Simulation summary

crystal, space group, case, method, remark, result, expt.
InAl₃SbAs₃, Pmm2, -, DFT-r2SCAN, -, formation energy from the elements -0.45 eV atom⁻¹, -
BaSnO₃, R3̄, -, DFT-r2SCAN, -, atomic volume 16.2 A^3/atom, BaSnO3 (Pm-3m): volume = 13.87 Å³/atom (diffraction)
C40 TaGe₂, -, -, PET-OMat-S (machine-learned potential), -, elastic stiffness constant C44 89.55 GPa; Poisson's ratio (Hill) 0.251; longitudinal sound speed in the polycrystalline material 4.983 km s⁻¹; polycrystalline transverse sound velocity 2.874 km s⁻¹; Debye temperature from elastic wave velocities 373.5 K, -
BiGaCl₆, R3̄, -, LMBJ, -, conduction-band effective mass 0.83 m_e, -
beta-BaCu₂S₂, -, "[001], [100] shear strain component = +3.6%", DFT-PBEsol, -, E_strain 2.327 meV per atom; shear stress τ 1.134 GPa, -
Sc3Mn2Ag, P4/mmm, -, DFT-HSE06, doubtful: it relaxed to a cell whose proportions differ from the given one's by over 8%, total magnetic moment per atom 1.32 Bohr magnetons per atom, -
RhPd, I4₁/amd, -, DFT-PBEsol, -, atomic volume 14.1 A^3/atom, -
Ta₃Zr₂Fe₂, C2/m, "(001)-plane biaxial strain: +2.4%, cell clamped out of plane", DFT-r2SCAN, -, mean NN distance 2.517 angstrom; shortest Zr–neighbor distance in the first coordination shell 2.699 angstrom; longest Zr bond length in the first coordination shell 2.699 angstrom, -
C2H10BN, P21/c, at 3 GPa, HSE06+D3, -, conduction-band effective mass 0.85 m_e, -
CuAgSi4N6, P-6m2, -, rev-vdW-DF2, -, atomic volume 10.9 A^3/atom, -
Au2AgCu2Zn2, C2/m, -, DFT (LDA), -, density of states within about 0.2 eV of the Fermi energy 0.278 states/eV per atom, -
Y3Pd2Cd, P4/mmm, -, HISS, -, density of states within about 0.2 eV of the Fermi energy 0.647 states/eV per atom, -